CoNiAl₂O₆ (space group R3) was studied in PBEsol, where its formation energy equals -1.99 eV/atom.

Within PET-OMAD-S (machine-learned potential), Mg₂SnZn₃S₃Se₃ (space group P31m) is found to have a formation energy of -0.76 eV/atom.

Within PBE, an ultrathin sheet of CrSiTeS₂ (remark: not the ground state) is found to have a formation energy of -0.45 eV/atom.

An ultrathin sheet of Mo₄Se₅S₃ was studied in PBE (remark: doubtful: it includes the strain energy of another functional's geometry), where its formation energy equals -0.75 eV/atom.

Within PET-OMAD-S (machine-learned potential), GaSbP₆ (space group R3m) is found to have a formation energy of -0.02 eV/atom.

Within PBE+D3(BJ), HfZrTaSe₆ (space group P312) is found to have a formation energy of -1.13 eV/atom.

Within rev-vdW-DF2, CZTS (Cu₂ZnSnS₄) (space group I4̄) is found to have a formation energy of -0.54 eV/atom. In the lab, Cu2ZnSnS4 (I-4) shows a formation enthalpy of -467.6 kJ/mol.

InGaAlAs₃ (space group Pm) was studied in PBE (remark: doubtful: it includes the strain energy of another functional's geometry), where its formation energy equals -0.33 eV/atom.

Within PET-MAD-S 1.6 (machine-learned potential), MoW2Al (space group Imm2) is found to have a formation energy of -0.02 eV/atom.

Within PET-OMat-S+D3(BJ) (machine-learned potential), Bi₂ScSbS₃Te₃ (space group Cm) is found to have a formation energy of -0.61 eV/atom.

HfZr₃Ni₇Ge₆ (space group R3̄m) was studied in PBE, where its formation energy equals -0.61 eV/atom.

Within rSCAN, CdSeO4 (space group Cmcm) (remark: doubtful: it includes the strain energy of another functional's geometry) is found to have a formation energy of -1.00 eV/atom. As measured, CdSeO4 (phase not stated) has a formation enthalpy of -633 kJ/mol (single crystal, 298 K).

TiBrCl (space group P4/nmm) was studied in vdW-DF-C09 (remark: doubtful: it includes the strain energy of another functional's geometry), where its formation energy equals -1.27 eV/atom.

Within PBE, tetragonal WSi2 (space group I4/mmm) is found to have a formation energy of -0.34 eV/atom. As measured, WSi2 (I4/mmm) has a formation enthalpy of -22.2 kcal/mol (298 K, listed as formation energy).

CaLaSn (space group P6₃/mmc) was studied in PBEsol (remark: doubtful: it includes the strain energy of another functional's geometry), where its formation energy equals -0.63 eV/atom.

R-niobium pentoxide was studied in RPBE (remark: doubtful: it includes the strain energy of another functional's geometry), where its formation energy equals -2.55 eV/atom. Experimentally, Nb2O5 (phase not stated) has a formation enthalpy of -455.2 kcal/mol (298 K, combustion calorimetry).

Within PBE, NiAl (space group P6/mmm) (remark: doubtful: it includes the strain energy of another functional's geometry) is found to have a formation energy of -0.46 eV/atom. When NiAl (Pm-3m) is measured, the formation enthalpy is -117.6 kJ/mol (298 K, solid alloy from solid Ni and Al).

Bi3GaBr3 (space group Pm-3m) was studied in PBE, where its formation energy equals -0.22 eV/atom.

Within SevenNet-l3i5+D3(BJ) (machine-learned potential), SnO2 (space group P3221) is found to have a formation energy of -1.37 eV/atom. When SnO2 (tetragonal, P42/mnm) is measured, the formation enthalpy is -580.7 kJ/mol (298 K).

Within PBEsol, Ag₂PdSn (space group P2₁/m) is found to have a formation energy of -0.22 eV/atom.

Within MACE-MPA-0 (machine-learned potential), LaYTaNbO8 (space group C2) is found to have a formation energy of -3.34 eV/atom.

Within PET-OMat-S (machine-learned potential), CuGaTe2 (space group R-3m) is found to have a formation energy of -0.09 eV/atom. Measurements on CuGaTe2 (I-42d) find a formation enthalpy of -168.2 kJ/mol.

Within PBEsol, MgCdS₂ (space group R3m) is found to have a formation energy of -1.01 eV/atom.

Within LDA, scandium aluminate (ScAlO₃) (space group R3c) (remark: doubtful: it includes the strain energy of another functional's geometry) is found to have a formation energy of -3.62 eV/atom.

Within PBEsol, Cs₂AgBiI₅Br (space group I4mm) is found to have a formation energy of -1.07 eV/atom.

Within PET-OMAD-S+D3(BJ) (machine-learned potential), an ultrathin sheet of W₃MoS₇Te (space group Cm) (1L) is found to have a formation energy of -0.75 eV/atom.

Within r2SCAN, InGaTe2 (space group I4/mcm) is found to have a formation energy of -0.36 eV/atom.

HfVN₂ (space group P6̄m2) was studied in PBE, where its formation energy equals -1.18 eV/atom.

Within MACE-MPA-0 (machine-learned potential), V2TaNbS8 (space group Immm) is found to have a formation energy of -0.82 eV/atom.

Within PET-MAD-S 1.6 (machine-learned potential), CdZnAsI (space group R3m) is found to have a formation energy of -0.37 eV/atom.

cubic perovskite cesium lead bromide was studied in r2SCAN+D3(BJ), where its formation energy equals -1.64 eV/atom.

Hf₂GeSiO₈ (space group I4̄) was studied in PBEsol (remark: doubtful: it includes the strain energy of another functional's geometry), where its formation energy equals -2.90 eV/atom.